## MgAuPd2 in P4/mmm
DFT-r2SCAN results
density: 11.40 g/cm³
mean distance to the nearest neighbour: 2.793 Å
lattice constant a: 4.059 Å
mean distance from the Au site to its 12 nearest neighbours: 2.819 Å

## RhCo2Al4 in R-3m
DFT-r2SCAN results
theoretical band gap: 0.00 eV

## bismuth phosphate in Cmcm, under 8 GPa pressure
r²SCAN+D4 results
static dielectric constant: 25.5

## SrPb3Ga4O10 in P1
DFT-PBEsol results
transverse speed of sound in a polycrystal: 2.353 km/s
elastic Debye temperature: 330.6 K

## In in Cmcm
DFT-r2SCAN results
density of states within about 0.2 eV of the Fermi level: 0.453 states/eV per atom
Drude plasma energy (mean over directions): 10.19 eV
resistivity times mean free path, ρλ (mean over directions): 7.425 10⁻¹⁶ Ω m²
energy relative to the I4/mmm structure: 13.01 meV/atom
measured: In (I4/mmm): plasma energy 10.9 eV (unrestricted Drude plus two-Lorentz fit)

## ZrPt7 in Fm-3m
DFT-r2SCAN results
density of states within about 0.2 eV of the Fermi level: 0.944 states/eV per atom

## 3R-niobium disulfide in R3m, (0001) in-plane biaxial strain of +0.5%
optB88-vdW results
density of states within about 0.2 eV of the Fermi level: 1.002 states/eV per atom
mean Fermi velocity: 2.073 10⁵ m/s
energy relative to the unstrained cell: 0.897 meV/atom
mean in-plane stress, positive in tension: 1.144 GPa

## LaCuNiP2 in I-4m2
DFT-PBEsol results
remark: without LO-TO splitting
highest zone-center phonon frequency: 315 cm-1

## HfAuZn in P-6m2
DFT-PBEsol results
elastic Debye temperature: 261.6 K

## Sr2Ni4Si3Ge in Amm2
HSE03 results
volume: 17.0 Å³/atom

## NbWC in P3m1
DFT-PBEsol results
volume: 13.0 Å³/atom

## hcp rhodium metal in P63/mmc
r²SCAN+rVV10 results
resistivity times mean free path, ρλ (along c): 2.677 10⁻¹⁶ Ω m²

## Ba2HgIn in Fm-3m
DFT (LDA) results
volume: 34.1 Å³/atom

## orthorhombic potassium niobate, biaxially strained by +1.6% in the (010) plane, cell otherwise fixed
DFT-HSE06 results
theoretical smallest direct gap: 4.365 eV

## anatase HfO2 in I41/amd
DFT-r2SCAN results
volume: 14.0 Å³/atom
measured: HfO2 (P21/c): volume 11.53 Å³/atom (diffraction)

## Ba2ZrHfO6 in P4/mmm
DFT-PBEsol results
remark: without LO-TO splitting
highest zone-center phonon frequency: 729 cm-1

## Rb4Br3I in Cmmm
LC-ωPBE results
remark: without LO-TO splitting
highest zone-center phonon frequency: 94 cm-1

## AgCNTe in Pnnm
WC results
remark: doubtful: it includes the strain energy of another functional's geometry
formation energy: 0.55 eV/atom

## RbScGeCl6 in P312
BLYP results
formation energy: -1.78 eV/atom

## CoNbVO6 in P1
SevenNet-l3i5 (machine-learned potential) results
lowest optical phonon at the zone centre (negative if imaginary): 70.43 cm⁻¹

## cinnabar (mercury sulfide) in P3221
PET-MAD-S 1.6+D3(BJ) (machine-learned potential) results
remark: without LO-TO splitting
highest zone-center phonon frequency: 337 cm-1
measured: highest zone-centre phonon 342 cm⁻¹ (Raman and infrared spectroscopy)

## Pb2CdS2Se in P-3m1
DFT-HSE06 results
volume: 25.2 Å³/atom

## HgAlSbTe in R3m
DFT-r2SCAN results
formation energy: -0.24 eV/atom

## sodium cobalt oxide in P4/nmm
DFT-r2SCAN results
remark: not the ground state
formation energy: -1.39 eV/atom

## Mo2Rh in Fd-3m
SevenNet-l3i5 (machine-learned potential) results
formation energy: 0.20 eV/atom

## BaSr3CaO5 in Cm
DFT-PBEsol results
remark: doubtful
mean electron effective mass: 0.52 m_e

## PdNiAuIn in Pmmm
AM05 results
volume: 15.3 Å³/atom

## La2PtGa in Amm2
DFT-PBEsol results
Poisson's ratio (Hill average): 0.424
longitudinal speed of sound in a polycrystal: 3.114 km/s
transverse speed of sound in a polycrystal: 1.134 km/s
elastic Debye temperature: 130.5 K

## LaCo2Ga2B in P4/mmm, +2.25% shear strain between [100] and [001]
DFT-HSE06 results
theoretical band gap: 0.00 eV

## MgGa2Te2Se2 in C2
DFT-r2SCAN results
hole mass (harmonic mean over directions): 0.359 m_e
shear modulus (Hill average): 18.85 GPa
Young's modulus (Hill average): 47.75 GPa
highest zone-centre vibration of the computed cell: 267.6 cm⁻¹
energy of mixing from MgGa2Te4 and MgGa2Se4 in the I-4 structure: 12.57 meV/atom
Poisson's ratio (Hill average): 0.267

## CaLaPrZn in I4/mmm
MACE-MPA-0 (machine-learned potential) results
formation energy: -0.13 eV/atom

## Ni2Ag2Zn in I4/mmm
DFT-r2SCAN results
density of states within about 0.2 eV of the Fermi level: 0.378 states/eV per atom